Simulation summary

Task: estimate the vdW-DF2 result for rutile OsO2.
Answer: ΔEf -1.26 eV per atom
Experiment gives it a formation enthalpy of -70.4 kcal/mol (298 K).

Task: estimate the LAK result for forsterite (Mg2SiO4).
Answer: ΔEf -3.08 eV per atom
Experiment gives Mg2SiO4 (Pnma) a formation enthalpy of -2174 kJ/mol (298 K).

Q: What does r²SCAN+D4 give for Heusler Fe2VSn?
A: The ΔEf is 0.02 eV per atom.

Task: estimate the PBE result for B2 YIr (space group Pm-3m).
Answer: ΔEf -0.79 eV per atom
As measured, YIr (Pm-3m) has a formation enthalpy of -132 kJ/mol (powder, direct synthesis calorimetry at 1473 K).

Q: What does PBE+U give for K2Mo3O10 (space group C2/c)?
A: The ΔEf is -2.10 eV per atom.

Q: What does vdW-DF3-opt2 give for V2AlC MAX phase?
A: The ΔEf is -0.56 eV per atom.
When it is measured, the formation enthalpy is -188 kJ/mol (give or take 0.037, at 298 K, from a reaction's equilibrium temperature).

Q: What does HSE06 give for GdAlO3 perovskite (space group Pnma)?
A: The ΔEf is -3.40 eV per atom.
In the lab, GdAlO3 (Pnma) shows a formation enthalpy of -1785 kJ/mol, or -3.7001 eV/atom (perovskite, 298 K).

Task: estimate the r²SCANh result for zincblende AlAs.
Answer: ΔEf -0.66 eV per atom
Experimentally, it has a formation enthalpy of -28 kcal/mol, or -0.607 eV/atom.

Q: What does vdW-DF-cx give for L12 PtCu3?
A: The ΔEf is -0.13 eV per atom.
As measured, it has a formation enthalpy of -43.2 kJ/mol, or -0.112 eV per atom.

Q: What does vdW-DF3-opt2 give for YAu3 (space group Pmmn)?
A: The ΔEf is -0.77 eV per atom.

Q: What does LDA give for yellow-phase CsSnI3?
A: The ΔEf is -0.95 eV per atom.

Q: What does RPA give for cubic BaTiO3 (space group Pm-3m) (structure relaxed at the r²SCAN level) (remark: from hcp Ti)?
A: The ΔEf is -3.36 eV per atom.
As measured, BaTiO3 (P4mm) has a formation enthalpy of -1659.8 kJ/mol (298 K).